Computed values

compound & symmetry & theory & remark & result & experiment \\
\hline
Ge3HfTi2O9 & No. 99 & DFT-HSE06 & - & theoretical smallest direct gap 3.973 eV & - \\
Cr4TiVC4 & No. 12 & DFT-PBE & - & density of states within about 0.2 eV of the Fermi level 0.905 states/eV per atom & - \\
MnCoGa2 & P4/mmm & DFT-PBE & - & theoretical band gap 0.00 eV & - \\
Cu2SnO4 & No. 121 & SevenNet-l3i5 (machine-learned potential) & doubtful: it relaxed to a cell whose proportions differ from the given one's by over 8% & lowest optical phonon at the zone centre (negative if imaginary) 68.39 cm⁻¹ & - \\
β-GaSe & - & DFT-HSE06 & - & theoretical band gap 1.75 eV & band gap 1.94 eV (photoconductivity onset) \\
AgSe & Fm-3m & DFT-PBEsol & doubtful: it includes the strain energy of another functional's geometry & formation energy -0.02 eV per atom & - \\
Na2S & No. 194 & DFT-PBE & - & shear modulus (Hill average) 6.16 GPa; Young's modulus (Hill average) 17.20 GPa & - \\
Ga2SeS & No. 164 & PBE+D3 & - & theoretical smallest direct gap 1.097 eV & - \\